With PBE, we obtain for Zr4HfCN4 (R3m) (ε_biax = +1.5% in the (0001) plane) an a of 3.311 Å, a lattice constant c of 39.44 Å, a mass per unit volume of 8.137 g/cm3, an average nearest-neighbour interatomic distance of 2.299 Å, a minimum first-shell coordination distance d_min of Hf of 2.275 Å and a distance from hafnium to the furthest atom in its first coordination sphere of 2.278 Å.
Calculations on CLYC (CLYC) with PBE yield an a of 10.61 Å, a mass per unit volume of 3.191 g/cm3 and an average nearest-neighbour interatomic distance of 2.869 Å. Measurements on it find a = 10.479 Å (elpasolite (cubic K2NaAlF6 type), powder X-ray diffraction) and a density of 3.31 g/cm³.
With rev-vdW-DF2, we obtain for Mo3WSe8 (P-6m2) (ε_biax = +1% in the (0001) plane) an a of 3.336 Å, a lattice constant c of 25.96 Å, a mass per unit volume of 7.327 g/cm3, an average nearest-neighbour interatomic distance of 2.548 Å, a minimum first-shell coordination distance d_min of Mo of 2.546 Å and a distance from molybdenum to the furthest atom in its first coordination sphere of 2.546 Å.
With PBEsol, we obtain for ZnCdTe2 (R3m) an a of 4.435 Å, a lattice constant c of 21.89 Å, a mass per unit volume of 5.785 g/cm3, an average nearest-neighbour interatomic distance of 2.679 Å, a minimum first-shell coordination distance d_min of Te of 2.630 Å and a distance from tellurium to the furthest atom in its first coordination sphere of 2.800 Å.
Calculations on double perovskite Cs2AgInBr6 (Fm-3m) with PBE yield an a of 11.21 Å, a mass per unit volume of 4.562 g/cm3 and an average nearest-neighbour interatomic distance of 2.995 Å. In the lab, it shows a = 11 Å (cubic double perovskite, powder, XRD).
With PBEsol, we obtain for NiRuSi2 (P4/mmm) (at 3 GPa) an a of 2.896 Å, a lattice constant c of 5.490 Å, a mass per unit volume of 7.789 g/cm3, an average nearest-neighbour interatomic distance of 2.443 Å, a minimum first-shell coordination distance d_min of Si of 2.420 Å and a distance from silicon to the furthest atom in its first coordination sphere of 2.911 Å.
With r2SCAN, we obtain for AlGaIn2Sb4 (Pmm2) an a of 4.492 Å, a b-axis length of 8.984 Å, a lattice constant c of 6.361 Å, a mass per unit volume of 5.261 g/cm3, an average nearest-neighbour interatomic distance of 2.719 Å and a minimum first-shell coordination distance d_min of Al of 2.693 Å.
Calculations on PtNiGeSi (Pmn21) (+1.5% uniaxial strain along [010]) with PBEsol yield an a of 3.471 Å, a b-axis length of 5.592 Å, a lattice constant c of 5.821 Å, a mass per unit volume of 10.42 g/cm3, an average nearest-neighbour interatomic distance of 2.398 Å and a minimum first-shell coordination distance d_min of Ni of 2.360 Å.
Calculations on CdCuPb2O4 (P4/mmm) with PBE yield an a of 3.858 Å, a lattice constant c of 9.244 Å, a mass per unit volume of 7.896 g/cm3 and an average nearest-neighbour interatomic distance of 2.124 Å.
With PBE, we obtain for VErB4 (Pbam) an a of 5.981 Å, a b-axis length of 11.58 Å and a lattice constant c of 3.419 Å. As measured, it has a = 5.979, b = 11.573, c = 3.434 Å (293 K, diffraction, on the paper's own axes).
Calculations on CoRuMo2Si2 (Pmmm) (ε_biax = -2.4% in the (001) plane) with PBE yield an a of 3.750 Å, a b-axis length of 4.022 Å, a lattice constant c of 6.012 Å, a mass per unit volume of 7.474 g/cm3, an average nearest-neighbour interatomic distance of 2.411 Å and a minimum first-shell coordination distance d_min of Si of 2.369 Å.
With PBE, we obtain for Ni5Pd3Si8 (Pm) (ε_biax = +3% in the (010) plane) an a of 8.151 Å, a b-axis length of 3.240 Å, a lattice constant c of 8.181 Å, a mass per unit volume of 6.463 g/cm3, an average nearest-neighbour interatomic distance of 2.347 Å and a minimum first-shell coordination distance d_min of Si of 2.296 Å.
Calculations on SnGe2O6 (C222) with PBE yield an a of 5.533 Å, a b-axis length of 9.891 Å, a lattice constant c of 6.177 Å, a mass per unit volume of 3.536 g/cm3, an average nearest-neighbour interatomic distance of 1.773 Å and a minimum first-shell coordination distance d_min of Sn of 1.949 Å.
With LDA, we obtain for Ta3Al3N8 (P-6) (at 15 GPa) an a of 7.945 Å, a lattice constant c of 3.197 Å, a mass per unit volume of 6.991 g/cm3 and an average nearest-neighbour interatomic distance of 1.832 Å.
Calculations on Mn19Pr2Nd3B6 (P6/mmm) with PBE yield an a of 5.297 Å and a lattice constant c of 17.05 Å.
With PBEsol, we obtain for AgZr2C (P6_3/mmc) (ε_biax = +1% in the (0001) plane) an a of 3.291 Å, a lattice constant c of 14.51 Å, a mass per unit volume of 7.374 g/cm3, an average nearest-neighbour interatomic distance of 2.471 Å, a minimum first-shell coordination distance d_min of C of 2.284 Å and a distance from carbon to the furthest atom in its first coordination sphere of 2.284 Å.
Calculations on NbN (Fm-3m) with PBE yield an a of 4.420 Å, a mass per unit volume of 8.226 g/cm3 and an average nearest-neighbour interatomic distance of 2.210 Å. In the lab, NbN (Fm-3m) shows a = 4.393 Å (fcc, 298 K) and a density of 8.4 g/cm³ (NaCl type).
Calculations on marcasite-type copper diselenide (ε_biax = +0.8% in the (001) plane) with PBEsol yield an a of 5.014 Å, a b-axis length of 6.161 Å, a lattice constant c of 3.690 Å, a mass per unit volume of 6.454 g/cm3, an average nearest-neighbour interatomic distance of 2.419 Å and a minimum first-shell coordination distance d_min of Se of 2.367 Å. Experimentally, CuSe2 (Pnnm) has a = 5.103, b = 6.292, c = 3.812 Å (diffraction, on the paper's own axes).
Calculations on LiBaGaP2 (I-4m2) (+1% uniaxial strain along [001]) with PBEsol yield an a of 3.964 Å, a lattice constant c of 13.20 Å, a mass per unit volume of 4.418 g/cm3, an average nearest-neighbour interatomic distance of 2.637 Å, a minimum first-shell coordination distance d_min of Ba of 3.357 Å and a distance from barium to the furthest atom in its first coordination sphere of 3.357 Å.
Calculations on InCu3O2 (R-3m) with PBEsol yield an a of 5.733 Å, a lattice constant c of 9.730 Å, a mass per unit volume of 6.069 g/cm3, an average nearest-neighbour interatomic distance of 1.936 Å, a minimum first-shell coordination distance d_min of In of 2.458 Å and a distance from indium to the furthest atom in its first coordination sphere of 2.458 Å.
Calculations on Co4NaKSe4 (C2/m) (ε_biax = -0.75% in the (001) plane) with PBE yield an a of 13.33 Å, a b-axis length of 3.835 Å, a lattice constant c of 7.743 Å, a mass per unit volume of 5.352 g/cm3, an average nearest-neighbour interatomic distance of 2.523 Å and a minimum first-shell coordination distance d_min of Co of 2.332 Å.
Calculations on silver diphosphide (P2_1/c) with PBEsol yield an a of 6.140 Å, a b-axis length of 5.020 Å, a lattice constant c of 7.759 Å, a mass per unit volume of 5.146 g/cm3, an average nearest-neighbour interatomic distance of 2.282 Å and an interaxial angle β in the conventional cell of 113.6 °. In experiments on it, a = 6.217, b = 5.059, c = 7.806 Å (on the paper's own axes) and the density is 5.01 g/cm³.
Calculations on OsPbAs2 (R3m) (at 4 GPa) with PBEsol yield an a of 3.964 Å, a lattice constant c of 21.36 Å, a mass per unit volume of 9.379 g/cm3, an average nearest-neighbour interatomic distance of 2.430 Å and a mean bond length between the Os site and its 4 nearest neighbours of 2.337 Å.
With PBE, we obtain for AlCr2VO6 (R3) (remark: not the ground state) an a of 4.984 Å, a lattice constant c of 13.56 Å, a mass per unit volume of 4.745 g/cm3, an average nearest-neighbour interatomic distance of 1.941 Å, a minimum first-shell coordination distance d_min of Cr of 1.972 Å and a distance from chromium to the furthest atom in its first coordination sphere of 2.047 Å.
Calculations on CoGe2 (Cmce) with PBEsol yield an a of 10.75 Å, a b-axis length of 5.589 Å, a lattice constant c of 5.593 Å, a mass per unit volume of 8.070 g/cm3, an average nearest-neighbour interatomic distance of 2.441 Å and a closest interatomic contact involving cobalt of 2.436 Å. Measurements on CoGe2 (face-centered orthorhombic) find a density of 7.5 g/cm³.
Calculations on C15 Mo2Zr (Fd-3m) with PBE yield an a of 7.605 Å, a mass per unit volume of 8.550 g/cm3 and an average nearest-neighbour interatomic distance of 2.844 Å. As measured, it has a = 7.587 Å (MgCu2 type (C15)) and a density of 8605 kg/m³ (C15 Laves, polycrystal, theoretical density from lattice constant, XRD).
With PBE, we obtain for BaK2Si4 (Ima2) (ε_biax = +0.75% in the (001) plane) an a of 10.11 Å, a b-axis length of 19.34 Å, a lattice constant c of 8.916 Å, a mass per unit volume of 2.498 g/cm3, an average nearest-neighbour interatomic distance of 2.810 Å and a minimum first-shell coordination distance d_min of Si of 2.407 Å.
With PBE+U, we obtain for VRbCsF5 (Cmcm) an a of 6.382 Å, a b-axis length of 15.04 Å and a lattice constant c of 6.788 Å.
Calculations on AlRu2Ti (P4/mmm) with PBEsol yield an a of 3.021 Å, a lattice constant c of 6.002 Å, a mass per unit volume of 8.395 g/cm3 and an average nearest-neighbour interatomic distance of 2.607 Å.
Calculations on SnHfS2Se2 (P3m1) (ε_biax = +3% in the (0001) plane) with PBE+D3(BJ) yield an a of 3.817 Å, a lattice constant c of 11.67 Å, a mass per unit volume of 5.855 g/cm3, an average nearest-neighbour interatomic distance of 2.638 Å, a minimum first-shell coordination distance d_min of S of 2.569 Å and a distance from sulfur to the furthest atom in its first coordination sphere of 2.631 Å.
Calculations on VCrSe2Te2 (P-6m2) (ε_biax = -1.5% in the (0001) plane) with rev-vdW-DF2 yield an a of 3.311 Å, a lattice constant c of 13.45 Å, a mass per unit volume of 6.712 g/cm3, an average nearest-neighbour interatomic distance of 2.562 Å, a minimum first-shell coordination distance d_min of Se of 2.454 Å and a distance from selenium to the furthest atom in its first coordination sphere of 2.454 Å.
Calculations on Cu4ICl3 (P-43m) (-3% biaxial strain in the (111) plane) with r2SCAN yield an a of 5.484 Å, a mass per unit volume of 4.921 g/cm3, an average nearest-neighbour interatomic distance of 2.333 Å and a lattice strain Δd/d_0 of the (111) planes of 3.382 %.